formula  symmetry  measured  functional  atomic volume [Å³/atom]
CaMg2  P63/mmc  volume = 28.74 Å³/atom (293 K, diffraction)  revPBE  29.2
Rh  Fm-3m  volume = 13.75 Å³/atom (diffraction)  PBE+D3  13.7
rutile-type MnF2  -  volume = 13.11 Å³/atom (diffraction)  HSEsol  12.8
InNaTe2  I4/mcm  volume = 31.53 Å³/atom (diffraction)  PBE0  31.6
RhGe  Pnma  volume = 15.01 Å³/atom (diffraction)  BLYP  16.7
MgO  Fm-3m  volume = 9.34 Å³/atom (diffraction)  optB88-vdW  9.5
rhombohedral BiI3  -  volume = 42.23 Å³/atom (diffraction)  optB88-vdW  43.4
3C-SiC  F-43m  volume = 10.35 Å³/atom (diffraction)  vdW-DF2  10.8
Ti3GeC2  P63/mmc  -  rVV10  12.6
L21 InHfPd2  -  -  r2SCANh  17.4
rutile SnO2  P42/mnm  volume = 11.97 Å³/atom (diffraction)  r2SCAN0  11.8
rock-salt RbBr  Fm-3m  volume = 40.65 Å³/atom (diffraction)  r2SCAN+D3  40.5